Calculated properties

Task: estimate the PBE+D3(BJ) result for ordered W0.5Mo0.5S1.5Te0.5 (P3m1, no. 156) ((0001)-plane biaxial strain: +3%, cell clamped out of plane) (remark: without LO-TO splitting).
Answer: maximum zone-center phonon frequency (no LO-TO splitting) 432 cm⁻¹

Task: estimate the GGA-PBE result for CuPt3 (Pmmm, no. 47) (remark: without LO-TO splitting).
Answer: maximum zone-center phonon frequency (no LO-TO splitting) 191 cm⁻¹

Task: estimate the GGA-PBEsol result for BaLiP (P-6m2, no. 187) (lattice parameters set to LiBaAs values) (remark: without LO-TO splitting).
Answer: maximum zone-center phonon frequency (no LO-TO splitting) 335 cm⁻¹

Task: estimate the MACE-MPA-0+D3(BJ) (machine-learned potential) result for BiSb3SeTe5 (R3m, no. 160) (remark: without LO-TO splitting).
Answer: maximum zone-center phonon frequency (no LO-TO splitting) 181 cm⁻¹

Q: What does GGA-PBEsol give for CdTe2 (Pa-3, no. 205) (remark: without LO-TO splitting)?
A: The maximum zone-center phonon frequency (no LO-TO splitting) is 177 cm⁻¹.

Task: estimate the revPBE result for Li2PbSi (P63/mmc) (remark: without LO-TO splitting).
Answer: maximum zone-center phonon frequency (no LO-TO splitting) 334 cm⁻¹

Q: What does DFT-LDA give for Ge5C3 (P-43m) (remark: without LO-TO splitting)?
A: The maximum zone-center phonon frequency (no LO-TO splitting) is 627 cm⁻¹.

Q: What does revPBE give for a two-dimensional crystal of Te2W (in-plane strain: +3%, biaxial) (remark: without LO-TO splitting)?
A: The maximum zone-center phonon frequency (no LO-TO splitting) is 228 cm⁻¹.

Task: estimate the r2SCAN meta-GGA result for hexagonal NiS (-2.4% equibiaxial strain in (0001)) (remark: without LO-TO splitting).
Answer: maximum zone-center phonon frequency (no LO-TO splitting) 298 cm⁻¹
In the lab, unstrained NiS (R3m) shows a highest zone-centre phonon of 370 cm⁻¹ (Raman).

Q: What does SevenNet-l3i5 (machine-learned potential) give for wurtzite AsIn (P63mc, no. 186) (-2.4% equibiaxial strain in (11-20)) (remark: without LO-TO splitting)?
A: The maximum zone-center phonon frequency (no LO-TO splitting) is 207 cm⁻¹.
As measured, AsIn (P63mc) has a highest zone-centre phonon of 217.2 cm⁻¹ (nanostructure, 78 K, Raman scattering).

Task: estimate the MACE-MPA-0 (machine-learned potential) result for HfMgO3 (Cmce, no. 64) (remark: without LO-TO splitting).
Answer: maximum zone-center phonon frequency (no LO-TO splitting) 672 cm⁻¹

Task: estimate the GGA-PBEsol result for ordered CdS0.75Te0.25 (P3m1, no. 156) (remark: without LO-TO splitting).
Answer: maximum zone-center phonon frequency (no LO-TO splitting) 290 cm⁻¹

Task: estimate the MACE-MPA-0 (machine-learned potential) result for ordered Sc0.75Al0.25N (C2/m, no. 12) (strained +2.25% in shear between [100] and [010]) (remark: without LO-TO splitting).
Answer: maximum zone-center phonon frequency (no LO-TO splitting) 644 cm⁻¹

Q: What does GFN1-xTB (tight binding) give for a sheet of C (remark: without LO-TO splitting)?
A: The maximum zone-center phonon frequency (no LO-TO splitting) is 1504 cm⁻¹.

Task: estimate the PET-MAD-S 1.6 (machine-learned potential) result for ordered GaP0.5Sb0.5 (R3m, no. 160) (remark: without LO-TO splitting).
Answer: maximum zone-center phonon frequency (no LO-TO splitting) 344 cm⁻¹

Q: What does SevenNet-0 (machine-learned potential) give for SSbTh (P4/nmm, no. 129) (lattice parameters set to ThSbSe values) (remark: without LO-TO splitting)?
A: The maximum zone-center phonon frequency (no LO-TO splitting) is 253 cm⁻¹.

Task: estimate the DFT-LDA result for AgInSb2 (P-6m2, no. 187) (remark: without LO-TO splitting).
Answer: maximum zone-center phonon frequency (no LO-TO splitting) 151 cm⁻¹

Task: estimate the GGA-PBE result for C15 LaNi2 (Fd-3m) (+1% biaxial strain in the (111) plane) (remark: without LO-TO splitting).
Answer: maximum zone-center phonon frequency (no LO-TO splitting) 205 cm⁻¹

Q: What does GGA-PBEsol give for GaPt2Re (Fm-3m, no. 225) (remark: without LO-TO splitting)?
A: The maximum zone-center phonon frequency (no LO-TO splitting) is 151 cm⁻¹.

Q: What does r2SCAN meta-GGA give for SSr (Fm-3m, no. 225) (lattice parameters set to SrSe values) (remark: without LO-TO splitting)?
A: The maximum zone-center phonon frequency (no LO-TO splitting) is 140 cm⁻¹.
Experimentally, unstrained SSr (Fm-3m) has a zone-centre TO phonon of 185 cm⁻¹.

Q: What does GGA-PBEsol give for CdHgSSe (R3m) (+1.6% uniaxial strain along [0001]) (remark: without LO-TO splitting)?
A: The maximum zone-center phonon frequency (no LO-TO splitting) is 252 cm⁻¹.

Task: estimate the MACE-MPA-0 (machine-learned potential) result for NiSc (Pm-3m, no. 221) (remark: without LO-TO splitting).
Answer: maximum zone-center phonon frequency (no LO-TO splitting) 171 cm⁻¹

Q: What does r2SCAN meta-GGA give for ordered K0.5Li0.5TaO3 (R3, no. 146) (remark: without LO-TO splitting)?
A: The maximum zone-center phonon frequency (no LO-TO splitting) is 950 cm⁻¹.

Task: estimate the MACE-MPA-0 (machine-learned potential) result for NbO6Sr2Ti (P4/mmm, no. 123) (remark: without LO-TO splitting).
Answer: maximum zone-center phonon frequency (no LO-TO splitting) 562 cm⁻¹

Q: What does SevenNet-0 (machine-learned potential) give for PbSe (P63/mmc, no. 194) (remark: without LO-TO splitting)?
A: The maximum zone-center phonon frequency (no LO-TO splitting) is 98 cm⁻¹.

Task: estimate the PET-OMat-S (machine-learned potential) result for AuHg3 (Pm-3n, no. 223) (remark: without LO-TO splitting).
Answer: maximum zone-center phonon frequency (no LO-TO splitting) 134 cm⁻¹

Task: estimate the GFN1-xTB (tight binding) result for In3BP4 (P-43m) (remark: without LO-TO splitting).
Answer: maximum zone-center phonon frequency (no LO-TO splitting) 484 cm⁻¹

Task: estimate the SevenNet-0 (machine-learned potential) result for CoNiO6Sr2 (P4/mmm, no. 123) (remark: without LO-TO splitting).
Answer: maximum zone-center phonon frequency (no LO-TO splitting) 456 cm⁻¹

Q: What does SevenNet-0 (machine-learned potential) give for ordered CaZr0.5Ti0.5O3 (P4/mmm, no. 123) (remark: without LO-TO splitting)?
A: The maximum zone-center phonon frequency (no LO-TO splitting) is 801 cm⁻¹.

Task: estimate the PET-MAD-S 1.6 (machine-learned potential) result for HfWSe4 (Pc) (remark: without LO-TO splitting).
Answer: maximum zone-center phonon frequency (no LO-TO splitting) 266 cm⁻¹

Q: What does DFT-LDA give for 1T-HfSe2 (P-3m1) (-0.75% biaxial strain in the (0001) plane) (remark: without LO-TO splitting)?
A: The maximum zone-center phonon frequency (no LO-TO splitting) is 224 cm⁻¹.

Q: What does GGA-PBEsol give for ordered Ga0.5Al0.5N (R3m, no. 160) (-0.75% [11-20] uniaxial strain) (remark: without LO-TO splitting)?
A: The maximum zone-center phonon frequency (no LO-TO splitting) is 709 cm⁻¹.